Q: What does DFT (PBEsol) give for rhombohedral CMo3P2 (R32)?
A: The V/N is 12.9 A^3/atom.

Task: estimate the rVV10 result for TlAlSSe (Pm).
Answer: V/N 27.4 A^3/atom

Task: estimate the DFT (r2SCAN) result for rhombohedral Ag2LiMg4 (R-3m).
Answer: V/N 20.0 A^3/atom

Q: What does DFT (r2SCAN) give for orthorhombic As2O5Si (Cmc21)?
A: The V/N is 14.0 A^3/atom.

Q: What does SG4 give for tetragonal NiRhSi4 (P4/mmm)?
A: The V/N is 13.9 A^3/atom.

Q: What does rVV10 give for trigonal MoPtTe4 (P-3m1)?
A: The V/N is 27.1 A^3/atom.

Task: estimate the DFT (r2SCAN) result for orthorhombic OSZn2 (Pmc21).
Answer: V/N 15.3 A^3/atom

In experiments on unstrained Ca2SnO4 (Pbam), the volume is 13.02 Å³/atom (diffraction).
Task: estimate the HISS result for Ca2SnO4 (Pbam) (+1.5% biaxial strain in the (001) plane).
Answer: V/N 13.1 A^3/atom